Experimentally, TiO2 (rutile, P42/mnm) has a mean surface energy of 2.2 J/m² (surface enthalpy). The (001) facet of titanium(IV) oxide-B (12.5 Å film) was studied in PBE (remark: doubtful: it includes the strain energy of another functional's geometry), where its specific surface energy equals 0.39 J m-2.
AlInN5Sc3 (I4mm, #107) was studied in PET-OMat-S (machine-learned potential), where its average volume per atom equals 11.4 A^3/atom.
Within r2SCAN+D3(BJ), the (100) surface of SnPbGe2 (Pmn21) (6.6 Å film) is found to have a computed bandgap of 0.00 eV.
The (110) surface of tetragonal zircon BiVO4 (I41/amd) (10.3 Å film) was studied in HSEsol, where its computed lowest direct band-gap energy E_dir equals 3.784 eV.
Within HSE06@PBE, the (100) surface of CsCNS (Pnma) (12.3 Å film) is found to have a computed lowest direct band-gap energy E_dir of 5.169 eV.
Measurements on the (111) surface of Pd (Fm-3m) find a work function of 5.44 eV ((111) face). Within PBEsol, the (111) facet of face-centered cubic palladium (15.9 Å film) is found to have a vacuum work function of 5.36 eV.
Within MACE-MPA-0 (machine-learned potential), dilithium trisulfide (Cmc2_1, #36) is found to have a shear modulus (VRH average) of 7.76 GPa, a modulus of elasticity (Hill average) of 20.30 GPa, a max. Γ phonon freq. (computed cell) of 434.9 cm⁻¹, a VRH Poisson's ratio of 0.308, a longitudinal wave velocity of the polycrystalline aggregate of 3.908 km s⁻¹ and a shear sound speed (polycrystalline) of 2.059 km s⁻¹.
A Se-for-As substitution in As2GeK2 (Ibam, #72) (12.5% Se) was studied in AM05 (remark: doubtful: the moment doesn't fit the electron count, so bands are partly filled on this k-mesh), where its computed largest spacing between adjacent energy levels near the Fermi level equals 0.636 eV and its computed occupied-unoccupied gap equals 0.000 eV.
Within PBEsol+D3(BJ), the (010) facet of GaLi2 (Cmcm, #63) (9.4 Å film) is found to have a vacuum work function of 3.64 eV.
A C-for-N substitution (site 2 of 4) in N3Sc2Y (Pmmm, #47) (1 in 12) was studied in LDA (remark: doubtful), where its net μ_spin per cell equals 0.410 Bohr magnetons and its max. atomic spin moment ms equals 0.166 Bohr magnetons.
ordered Na0.25Li0.75I (Pm-3m, #221) was studied in PBEsol, where its static dielectric constant ε0 equals 18.3.
The (010) facet of zinc metatitanate (Pna2_1, #33) (7.6 Å film) was studied in HSE06, where its E_vac − E_VBM equals 8.13 eV.